First-principles data

At the PBEsol+U level, Ba2MnSnO6 (P-3m1, #164) shows a largest spin moment on one atom of 2.913 μB.
At the DFT-LDA level, CrSBr (Pmmn) shows a largest spin moment on one atom of 3.205 μB. Experiment gives it an ordered moment of 3.09 μB (orthorhombic FeOCl-type, for Cr, 1.8 K, neutron powder diffraction).
According to r²SCAN, the (010) surface of HfTiVN3 (Imm2) (8.7 Å film) (remark: doubtful) has a largest spin moment on one atom of 1.840 μB.
According to GGA-PBEsol, Sn3Si15Ge17Sb (R3m, #160) (remark: doubtful) has a largest spin moment on one atom of 0.013 μB.
At the GGA-PBE level, CeFeNiSi (Cmcm, #63) shows a largest spin moment on one atom of 0.391 μB.
According to HSE, VMoO5 (P4/n) has a largest spin moment on one atom of 1.017 μB. Measurements on it find an ordered moment of 0.41 μB (for V, 2 K, neutron powder diffraction).
At the GGA-PBEsol level, the point defect Zr_Y in YAlO3 (Imma, #74) (on 1 of 8 sublattice sites) (remark: doubtful) shows a largest spin moment on one atom of 0.330 μB.
According to r²SCAN, HfVO4 (Cmmm) has a largest spin moment on one atom of 0.819 μB.
At the HSE level, the point defect v_Zr^0 in cubic BaZrO3 (simulation box of 40 atoms) shows a largest spin moment on one atom of 0.442 μB.
At the SCAN level, the (010) face of CrF2 (P2_1/c, #14) (thickness t = 11.6 Å) shows a largest spin moment on one atom of 3.800 μB.
At the r²SCAN level, the point defect v_Sc^0 (site 2 of 2) in LaSc3N4 (Cmmm, #65) (simulation box of 32 atoms) shows a largest spin moment on one atom of 0.326 μB.
At the PBE+U level, CsRbMnF6 (F-43m, #216) shows a largest spin moment on one atom of 2.925 μB.
According to r²SCAN, the point defect N_O (4-fold site) in Na2Zn2O3 (P4_32_12, #96) (on 1 of 12 sublattice sites) (remark: doubtful) has a largest spin moment on one atom of 0.563 μB.
According to rev-vdW-DF2, a sheet of NiSnBr6 (R3) (2 layers) has a largest spin moment on one atom of 1.337 μB.
At the GGA-PBE level, defect chalcopyrite MnGa2S4 shows a largest spin moment on one atom of 4.116 μB.
According to GGA-PBEsol, a neutral Fe vacancy in Heusler FeCo2Ge (Fm-3m) (32-atom cell) has a largest spin moment on one atom of 2.828 μB.
According to HSE, rhombohedral Cr2Se3 (R-3) has a largest spin moment on one atom of 3.298 μB. Measurements on it find an ordered moment of 2.6 μB (for Cr, 6.5 K, quoted from the magnetic structure study of Adachi et al.).
At the DFT-LDA level, orthorhombic CaMnO3 (remark: not the ground state) shows a largest spin moment on one atom of 2.877 μB. Experimentally, it has an ordered moment of 2.7 μB (perovskite, for Mn, 97% of Mn as Mn4+).
According to PBE0, Gd4O4SeS (P2/m) has a largest spin moment on one atom of 6.850 μB.
At the GGA-PBEsol level, the point defect N_O (next to 2 Nb) in K2SbNbO6 (Amm2, #38) (16.7% N doping) (remark: doubtful) shows a largest spin moment on one atom of 0.520 μB.
At the GGA-PBEsol level, Mn2SSe (R-3m) shows a largest spin moment on one atom of 3.911 μB.
According to mBJ, the point defect H_i^0 in zinc-blende BeSe (simulation box of 54 atoms) has a largest spin moment on one atom of 0.309 μB.
At the DFT-LDA level, Cs2TlFeF6 (Fm-3m) shows a largest spin moment on one atom of 4.078 μB.
According to GGA-PBE, LiNiVO4 (Cmcm, #63) has a largest spin moment on one atom of 1.545 μB.
According to GGA-PBE, B2 FeRh (Pm-3m) has a largest spin moment on one atom of 3.232 μB. As measured, it has an ordered moment of 3 μB (CsCl structure, for Fe, neutron scattering).
At the B3LYP level, the point defect v_Si^0 in Ge2Si (C2/m, #12) (+0.5% biaxial strain in the (001) plane (cubic {311}), 36-atom supercell) shows a largest spin moment on one atom of 0.150 μB.
According to HSE03, Cr2SbBr2I (Pmm2, #25) has a largest spin moment on one atom of 3.667 μB.
According to mBJ, the point defect v_Ge^0 in GeSi3 (P-4m2, #115) (simulation box of 64 atoms) has a largest spin moment on one atom of 0.000 μB.
At the r2SCAN+rVV10 level, the (001) face of C2/c FeSiO3 clinopyroxene (thickness t = 9.9 Å) shows a largest spin moment on one atom of 3.453 μB.
According to GGA-PBE, MnWO4 (P2/c) has a largest spin moment on one atom of 4.857 μB. As measured, it has an ordered moment of 4.6 μB (for Mn, at a low temperature, by neutron powder diffraction, on a polycrystal).
At the DFT-LDA level, CsCl-type CoFe shows a largest spin moment on one atom of 2.540 μB. As measured, CoFe (Pm-3m) has an ordered moment of 2.9 μB (for Fe).
At the GGA-PBEsol level, Co substituting for Ag in RbAgO (I4/mmm) (1 in 12) shows a largest spin moment on one atom of 1.763 μB.